First-principles data

* magnesium titanium selenide (Mg$_{2}$Ti$_{3}$Se$_{8}$) (space group P2$_{1}$3, no. 198): r²SCAN+rVV10 shear modulus μ 21 GPa, E 56 GPa
* copper titanium sulfide (CuTi$_{4}$S$_{8}$) (space group F$\bar{4}$3m, no. 216): r2SCAN volume per atom 18.8 Å³/atom
* titanium oxide (Ti$_{16}$O$_{31}$) (space group C2/m, no. 12): r2SCAN ΔH$_{f}$ -3.28 eV per atom
* lithium zinc gallium arsenide (LiZnGa$_{3}$As$_{4}$) (space group P$\bar{4}$2m, no. 111): r²SCAN, without spin-orbit coupling, at 300 K DOS effective mass of electrons m$_{de}$ 0.06 mₑ, hole DOS mass 0.54 mₑ
* CoBe12 (space group I4/mmm): r2SCAN magnetization M 0.00 μB/atom
* Zn$_{9}$O$_{9}$HF (space group Pnma, no. 62), (100) slab: HSE06, as a correction to r²SCAN+rVV10 HSE06 ionization potential 9.13 eV, E$_{vac}$ − E$_{C}$ (HSE06) 6.41 eV
* TaYPbSrO$_{6}$ (space group R3, no. 146): r2SCAN shear modulus μ 58 GPa, E 150 GPa
* Tm-Y-Bi compound TmYBi$_{2}$ (space group P$\bar{3}$m1, no. 164): r2SCAN density 8.85 g/cm^3, energy relative to competing phases 47 meV atom⁻¹, total DOS at the Fermi energy 0.12 per eV per atom
* iron nickel germanide (Fe$_{4}$Ni$_{15}$Ge) (space group Cm, no. 8): r2SCAN magnetization M 1.12 μB/atom
* stannous telluride (space group Pnma, no. 62): r2SCAN shear modulus μ 13 GPa, E 31 GPa; vs observed: SnTe (Fm-3m): shear modulus = 20.8 GPa (isotropic average of measured elastic constants), Young's modulus = 51.2 GPa (ultrasonic pulse echo)
* Cs2Ir5O10 (space group C2/m): r2SCAN density 10.10 g/cm^3, energy relative to competing phases 42 meV atom⁻¹, cohesive energy 4.85 eV per atom, total DOS at the Fermi energy 0.30 per eV per atom
* lithium vanadium sulfide (Li$_{2}$VS$_{2}$) (space group P$\bar{3}$m1, no. 164): r²SCAN+rVV10 magnetization M 0.00 μB/atom
* Cs-Hf-Sn-Bi compound CsHf$_{3}$Sn$_{2}$Bi$_{3}$ (space group P6/mmm, no. 191): r²SCAN+rVV10 volume per atom 30.2 Å³/atom
* lead titanium oxide (PbTiO$_{4}$) (space group Cmmm, no. 65): r²SCAN+rVV10 shear modulus μ 78 GPa, E 205 GPa
* neodymium oxycyanamide (space group P$\bar{3}$m1, no. 164): r²SCAN+D4 volume per atom 15.6 Å³/atom
* Y4N3F3 (space group R32), no spin: r2SCAN ΔH$_{f}$ -2.75 eV per atom